First-principles data

cubic EuIrGa<sub>3</sub> (No. 221) by r2SCAN meta-GGA -> maximum on-site magnetic moment 6.65 μ_B, μ<sub>0M</sub> 0.29 T, magnitude of the spin polarisation of the Fermi-level density of states 12 %, energy advantage of parallel spin alignment over the best alternative arrangement -19 meV per magnetic atom
rhombohedral ScZr<sub>30</sub>Sn<sub>18</sub>Si<sub>5</sub> (No. 166), spin polarization neglected by r2SCAN meta-GGA -> atomic volume 21.5 Å^3/atom
orthorhombic BaCdS<sub>2</sub> (No. 62) by r2SCAN+rVV10 -> formation energy -1.63 eV per atom
alumotantite (aluminium tantalate) by r2SCAN meta-GGA -> bulk modulus 262 GPa
tetragonal YFe<sub>2</sub>Si<sub>2</sub> (No. 139) by DFT (PBEsol) -> bulk modulus 154 GPa
monoclinic HfTi<sub>5</sub>N<sub>6</sub> (No. 12) by r2SCAN meta-GGA -> formation energy -1.92 eV per atom
La<sub>4</sub>Ga<sub>2</sub>O<sub>9</sub> cuspidine by r2SCAN+rVV10 -> net spin moment 0.00 μ_B/atom
tetragonal La<sub>2</sub>InSi<sub>2</sub> (No. 127) by r2SCAN+rVV10 -> calculated bandgap energy 0.00 eV
tetragonal Mo<sub>3</sub>Si<sub>4</sub> (No. 139), (110) surface plane by RPBE -> RPBE E<sub>ad</sub>(CO) -1.56 eV
orthorhombic cesium strontium iodide (CsSrI<sub>3</sub>) (No. 63) by r2SCAN meta-GGA -> electronic dielectric permittivity ε<sub>el</sub> (r2SCAN meta-GGA) 3.13
rhombohedral bismuth(III) telluride (Bi<sub>2</sub>Te<sub>3</sub>) (No. 166), start: r²SCAN by GW (G0W0@r2SCAN) -> calculated bandgap energy 0.65 eV; vs experiment: band gap 0.13 eV (rhombohedral tetradymite, earlier experiments)
tetragonal TiSnO<sub>4</sub> (No. 109), (100) surface plane, on: cation by r2SCAN meta-GGA -> energy change upon CO adsorption on a metal or metalloid ion -0.55 eV